Calculations on Hf4SSe7 [P3m1] (-1% biaxial strain in the (0001) plane) with rev-vdW-DF2 yield a lattice constant a of 3.695 Å, a lattice constant c of 24.74 Å, a density of 7.373 g/cm³, a mean distance to the nearest neighbour of 2.649 Å, a shortest distance from S to its first shell of neighbours of 2.550 Å and a longest distance from S to its first shell of neighbours of 2.550 Å.

Calculations on rock-salt tin monosulfide [No. 225] with DFT (r2SCAN) yield a longitudinal speed of sound in a polycrystal of 4.494 km/s, a transverse speed of sound in a polycrystal of 2.556 km/s and an elastic Debye temperature of 291.1 K. As measured, SnS (Pnma) has a longitudinal speed of sound of 3715 m/s (ultrasonic pulse echo), a transverse speed of sound of 1701 m/s (ultrasonic pulse echo) and a Debye temperature of 198 K (from elastic constants, ultrasonic pulse echo).

With DFT-PBEsol, we obtain for Bi2Ga2Al2S9 [Pbam] an electron effective mass of 0.20 m_e.

With PBE+D3(BJ), we obtain for AgCuAl6 [P4/mmm] (+1.6% biaxial strain in the (001) plane) a density of states within about 0.2 eV of the Fermi level of 0.375 states/eV per atom.

Calculations on Si4Ge3C [No. 215] ((001) plane strained biaxially by -3%) with DFT-PBE (remark: doubtful: it includes the strain energy of another functional's geometry) yield an energy relative to the unstrained cell of 38.89 meV/atom.

Calculations on FeAsI [No. 31] with DFT (r2SCAN) yield a formation energy of 0.1 eV/atom.

With DFT-PBEsol, we obtain for ZnVAs [No. 5] a formation energy of -0.1 eV/atom.

Calculations on TaCrN2 [No. 123] (ferromagnetic configuration) with DFT (LDA) yield a magnetic moment of 0.6 μB/atom.

With GW (G0W0 from PBEsol), we obtain for cubic cesium lead bromide [No. 221] a calculated smallest direct gap of 2.599 eV.

With DFT-PBE, we obtain for Pt2AgTi [No. 123] a density of states within about 0.2 eV of the Fermi level of 1.059 states/eV per atom, a mean Fermi velocity of 2.158 10⁵ m/s, a spin polarisation near the Fermi level of 52.17 % and a largest spin moment on one atom of 0.459 μB.

With DFT-PBE, we obtain for Ag (silver) [No. 229] (remark: doubtful) a density of states within about 0.2 eV of the Fermi level of 0.291 states/eV per atom.

Calculations on MgRuPBi [No. 160] with DFT-PBE yield a density of states within about 0.2 eV of the Fermi level of 0.604 states/eV per atom and a mean Fermi velocity of 4.767 10⁵ m/s.

With MACE-MPA-0 (machine-learned potential), we obtain for RuTiSr2O6 [No. 87] a volume of 12 Å³/atom.

With optB88-vdW, we obtain for YScAlN3 [Imm2] a volume of 12 Å³/atom.

Calculations on Ga3ScO6 [No. 8] (biaxially strained by +3% in the (001) plane, cell otherwise fixed) with PET-OMat-S+D3(BJ) (machine-learned potential) yield an energy relative to the unstrained cell of 21.75 meV/atom and a mean in-plane stress, positive in tension of 9.632 GPa.

Calculations on PbSrFeBiO6 [F-43m] with DFT-PBEsol (remark: not the ground state; doubtful) yield a density of states within about 0.2 eV of the Fermi level of 0.205 states/eV per atom and a spin polarisation near the Fermi level of -81.94 %.

With GFN1-xTB (tight binding), we obtain for rock-salt aluminum arsenide ((001) plane strained biaxially by -1.5%) an energy relative to the unstrained cell of 5.425 meV/atom and a mean in-plane stress, positive in tension of -3.826 GPa.

Calculations on ordered Ge0.75Si0.25O2 [No. 12] (uniaxially strained by +1% along [001]) with DFT (r2SCAN) yield an electron effective mass of 0.31 m_e.

Calculations on HfZrTiGeO8 [I-4] (-1.5% uniaxial strain along [001]) with DFT-PBEsol yield a lattice constant a of 4.924 Å, a lattice constant c of 10.27 Å, a density of 6.912 g/cm³, a mean distance to the nearest neighbour of 1.875 Å, a shortest distance from Ti to its first shell of neighbours of 1.857 Å and a longest distance from Ti to its first shell of neighbours of 1.857 Å.

Calculations on SnReSe4 [P3m1] (at 2 GPa) with DFT (LDA) yield a density of states within about 0.2 eV of the Fermi level of 0.576 states/eV per atom, a spin polarisation near the Fermi level of 35.33 % and a largest spin moment on one atom of 0.647 μB.

Calculations on HfPtSi2 [Pmn21] with DFT-PBE yield a lattice constant a of 4.103 Å, a lattice constant b of 5.770 Å, a lattice constant c of 5.295 Å, a density of 11.38 g/cm³, a mean distance to the nearest neighbour of 2.596 Å and a shortest distance from Pt to its first shell of neighbours of 2.540 Å.

With SevenNet-l3i5 (machine-learned potential), we obtain for TlInTeSe [No. 46] (remark: without LO-TO splitting) a highest zone-center phonon of 192 cm-1.

Calculations on full-Heusler Rh2MnGe with PET-OMat-S (machine-learned potential) yield a volume of 14 Å³/atom.

With DFT-PBEsol, we obtain for a 2D sheet of MoTe2 (molybdenum ditelluride) a density of states within about 0.2 eV of the Fermi level of 0.233 states/eV per atom.

With GFN1-xTB (tight binding), we obtain for ordered InP0.5As0.5 [No. 115] (at 2 GPa) a volume of 26 Å³/atom.

With DFT-PBEsol, we obtain for Pb2LaBa3 [No. 71] (remark: without LO-TO splitting) a highest zone-center phonon of 95 cm-1.

Calculations on BiHgAg2 [No. 216] with PBE+D3(BJ) yield a lowest optical phonon at the zone centre (negative if imaginary) of 57.31 cm⁻¹.

With DFT (r2SCAN), we obtain for indium antimonide-I a volume of 35 Å³/atom. As measured, it has a volume of 33.98 Å³/atom (diffraction).

With DFT-PBE, we obtain for HfCaRb2Se4 [No. 12] a volume of 30 Å³/atom.

With DFT-PBE, we obtain for KO3Cl [No. 62] a volume of 19 Å³/atom. As measured, it has a volume of 17.35 Å³/atom (296 K, diffraction).

Calculations on CuCdS2 [No. 156] with PBE+D3(BJ) yield a density of states within about 0.2 eV of the Fermi level of 0.545 states/eV per atom.

Calculations on CdI2-type hafnium diselenide ((0001) plane strained biaxially by -1.5%) with PBE+D3(BJ) (remark: doubtful: the gap is so narrow that the bands may be crossed or inverted) yield a calculated band gap of 0.1 eV. As measured, HfSe2 (P-3m1) has a band gap of 1.13 eV (n-type).